[DFT (PBEsol)] barium tellurate (I4_1/a): elastic stiffness constant C44 = 24.05 GPa, Γ-point frequency of the computational cell's topmost phonon branch = 764.1 cm-1, Voigt-Reuss-Hill Poisson ratio ν_VRH = 0.327, polycrystalline P-wave velocity = 4.166 km/s, aggregate shear-wave velocity V_S = 2.114 km/s, Debye temperature (elastic) = 276.3 K
[DFT (PBE)] Fe2Co3PtNi2 (Fmm2): DOS near E_F (about ±0.4 eV) = 1.014 states/eV per atom, spin polarisation near the Fermi level = -46.26 %, maximum local spin moment = 2.648 μ_B
[BLYP] Al10InYN12 (P-1) (remark: doubtful): directionally averaged hole effective mass (harmonic mean) = 0.908 m_e
[HSE06@PBE] β-silicon carbide, (1 1 0) face, 6.2 Å film, hydrogen-capped: electron affinity = 2.33 eV
[rSCAN] GaAlNP (P3m1), (11-20) surface, 10.6 Å film: ionization potential = 5.32 eV
[DFT (PBE)] PbLi4Se2I2 (P4/mmm): a = 4.721 Å, length of lattice vector c = 11.49 Å
[DFT (r2SCAN)] calcium iodide (Pnnm), (0 0 1) face, 6.8 Å film: electron affinity = 2.17 eV
[DFT (PBE)] LaY3O6 (Cm), (010) surface, 5.5 Å film (remark: doubtful: it includes the strain energy of another functional's geometry): surface energy per unit area = 1.32 J m⁻²
[DFT (PBEsol)] tantalum pentoxide (Pmmn), (0 1 0) face, 19.5 Å film: nearest-neighbor distance averaged over all atoms = 1.930 Å, height difference between the highest and lowest nuclei in the film = 17.52 Å, separation of the closest pair of atoms = 1.880 Å
[LAK] wurtzite indium antimonide, (10-10) face, 16.2 Å film: electron affinity = 4.02 eV [experiment: InSb (F-43m): electron affinity = 4.57 eV]
[DFT (PBE)] SnMn3 (P6_3/mmc), (0001) face, 6.5 Å film: spin polarisation near the Fermi level = -10.47 %, maximum local spin moment = 2.536 μ_B
[DFT (PBE)] cobalt orthosilicate (Fd-3m), neutral silicon vacancy, 28-atom cell: mean radial shift ⟨Δr⟩ of the defect's first neighbours (negative if inward) = 0.445 Å, maximum host-atom displacement Δr_max = 0.447 Å
[DFT (r2SCAN)] Pb2SnSi3Ge6 (P31m), (10-10) face, 6.2 Å film: surface energy per unit area = 0.61 J m⁻²
[DFT (PBE)] Ga2NiSe4 (I-42m), (1 0 1) face, 4.9 Å film: ionization potential = 5.28 eV
[DFT (PBEsol)] WCuSrBaO6 (I-4): magnetic moment per atom = 0.08 Bohr magnetons per atom
[DFT (LDA)] ordered Mg0.5Zn0.5O (P4/mmm), neutral zinc vacancy, 32-atom cell (remark: doubtful: the moment doesn't fit the electron count, so bands are partly filled on this k-mesh): M_tot per cell = 0.503 μ_B, maximum local spin moment = 0.072 μ_B
[DFT (PBE)] disilicon dinitride oxide (Cmc2_1), (0 1 0) face, 8.3 Å film: electron affinity = 3.62 eV
[DFT (PBEsol)] PbSnSSe (R3m), neutral tin vacancy, 28-atom cell: mean radial shift ⟨Δr⟩ of the defect's first neighbours (negative if inward) = 0.099 Å, maximum host-atom displacement Δr_max = 0.172 Å
[PBE0@PBE] 3R-molybdenum disulfide (R3m), ultrathin sheet, 2 layers (remark: doubtful): ionization potential = 5.99 eV [experiment: MoS2 (2H monolayer, P63/mmc): ionisation energy = 6.02 eV (monolayer, UPS)]
[hybrid DFT (HSE06)] PbSi4C5 (R3m), nitrogen-for-carbon substitution (site 3 of 5), 1 in 15: theoretical largest gap near E_F = 0.626 eV, theoretical HOMO-LUMO energy gap ΔE_HL = 0.300 eV, maximum local spin moment = 0.144 μ_B
[DFT (PBEsol)] C11b AlCr2, (1 0 0) face, 7.3 Å film (remark: doubtful): surface energy per unit area = 3.16 J m⁻²
[DFT (PBE)] InTi3, (0001) thin film, about 7 Å thick, with Hf for the outermost In: magnetic moment per atom = 0.42 Bohr magnetons per atom
[RPBE] Al3As2P (Cmc2_1): ΔE_f = -0.56 eV atom⁻¹
[SevenNet-l3i5 (machine-learned potential)] hexagonal diamond Sn (P63/mmc): atomic volume = 36.6 A^3/atom [experiment: Sn (I41/amd): volume = 27.05 Å³/atom (diffraction)]